Calculated properties

When ScNi4Zn (F-43m) is calculated with HSE06, the atomic volume is 12.6 Å³ per atom.
When CaAl3Au4 (P4/mmm, #123) is calculated with HISS+SOC, the atomic volume is 17.6 Å³ per atom.
We ran HSE06 on CaAg2Ge2 (I4/mmm, #139) (-1% uniaxial strain along [110]) and found that its atomic volume is 20.5 Å³ per atom. Experiment gives unstrained CaAg2Ge2 (I4/mmm) a volume of 20.49 Å³/atom (diffraction).
When Ti2SiSb3 (P-4m2, #115) is calculated with MS2, the atomic volume is 19.4 Å³ per atom.
When MgHfN2 (R-3m, #166) (at 10 GPa) is calculated with PBEsol, the atomic volume is 10.6 Å³ per atom.
When CsAg2RhF6 (R-3, #148) (-0.8% uniaxial strain along [11-20]) is calculated with r2SCAN+rVV10+SOC, the atomic volume is 17.1 Å³ per atom.
We ran PET-OMat-S (machine-learned potential) on Al3BN4 (P-43m, #215) and found that its atomic volume is 9.4 Å³ per atom.
When In2Al2AsSb3 (P-4m2, #115) is calculated with r2SCAN, the atomic volume is 30.6 Å³ per atom.